Computed values

DFT-PBEsol gives MoN2Zr (P-6m2) (+1% equibiaxial strain in (0001)) a lowest optical-branch frequency at the BZ center (negative for an imaginary mode) of 146.1 cm⁻¹.
MACE-MPA-0 (machine-learned potential) gives Te2Zr (P-3m1) (remark: doubtful: it includes the strain energy of another functional's geometry) a formation enthalpy of -0.9 eV/atom. In the lab, it shows a formation enthalpy of -294.1 kJ/mol (powder, 298.15 K, fluorine combustion calorimetry).
HSE06@PBE predicts that O7Ta2Zn2 (C2/m) has a computed band gap of 5.4 eV.
DFT-PBEsol predicts that CdHg2Zn3S6 (Cm) has a formation enthalpy of -0.5 eV/atom.
DFT-PBE gives Ce2O2Sb (I4/mmm) an electronic density of states near the Fermi level (within about 0.2 eV) of 1.980 states/eV per atom, a spin polarisation near the Fermi level of 93.49 % and a maximum local spin moment of 0.462 μB.
DFT-PBEsol gives a nanosheet of GeS (uniaxial strain of -0.8% in the sheet plane, transverse to the shortest primitive vector) an ionization energy of 4.6 eV.
DFT-PBEsol predicts that a nanosheet of ordered W0.5Mo0.5S1.5Se0.5 (uniaxial strain of -0.8% in the sheet plane, transverse to the shortest primitive vector) (remark: doubtful) has an ionization energy of 5.8 eV.
DFT-r2SCAN predicts that CNbSY (R3m) (P = 3 GPa) has a dilatation ΔV/V of -1.891 %.
DFT-PBE gives ordered CdS0.5Se0.5 (P-4m2) (-1% [100] uniaxial strain) a unit-cell edge length c of 6.111 Å, a density of 5.013 g/cm3, a mean nearest-neighbor separation of 2.603 Å, a shortest bond length from Cd to its first coordination sphere of 2.580 Å, a longest Cd–neighbour distance in the first coordination sphere of 2.668 Å and a mean lateral strain ε_lat of 0.343 %.
DFT-PBE predicts that Al2GaN4Y (P3m1) has a reciprocal of the direction-averaged inverse hole effective mass of 0.817 mₑ.
DFT (LDA) predicts that a nanosheet of ReSSe has an electronic density of states near the Fermi level (within about 0.2 eV) of 0.676 states/eV per atom.
DFT-PBEsol gives Mo2NbTi (Fm-3m) (keeping the NbWMo2 lattice) a computed band gap of 0.0 eV.